First-principles data

Crystal  Space group  Method  Atomic volume [Å^3/atom]  expt.
Mg12Zn2InGa3  P-6  DFT (LDA)  19.1  -
Sn2SeTe  Pmm2  SCAN+rVV10  30.0  -
BaSc₂S₃  P3̄m1  SevenNet-0 (machine-learned potential)  22.2  -
PdAg  P6̄m2  OFR2  15.6  -
Mg₂TeS  Cm  LAK  28.1  -
La2Ni4Sb2CN  C2/m  DFT (r2SCAN)  16.6  -
SrSeO₃ (strontium selenite)  Pnma  DFT (r2SCAN)  15.3  SrSeO3 (P21/m): volume 15.29 Å³/atom (295 K, diffraction)
ScMo2Al3In  Fmm2  hybrid DFT (HSE06)  17.2  -